crystal	space group	case	functional	result	measured
Al2O3 (alumina)	R-3	-	DFT-PBEsol	energy per atom referenced to the C2/m structure 35.18 meV atom⁻¹	-
YAlN2	R-3m	on the lattice of YScN2	WC	calculated minimum direct band gap 2.172 eV	-
MnFe3	P4/mmm	+3% (100) biaxial strain, out-of-plane dimension fixed	MEAM (force field)	E_strained − E_unstrained 21.67 meV atom⁻¹; average in-plane stress (σxx + σyy)/2 (tensile > 0) 9.099 GPa	-
2H-PbI2	P-3m1	-3.6% biaxial strain in the (0001) plane	PBE+D3(BJ)	mean atomic volume 40.2 Å3/atom	unstrained PbI2 (P-3m1): volume 41.79 Å³/atom (diffraction)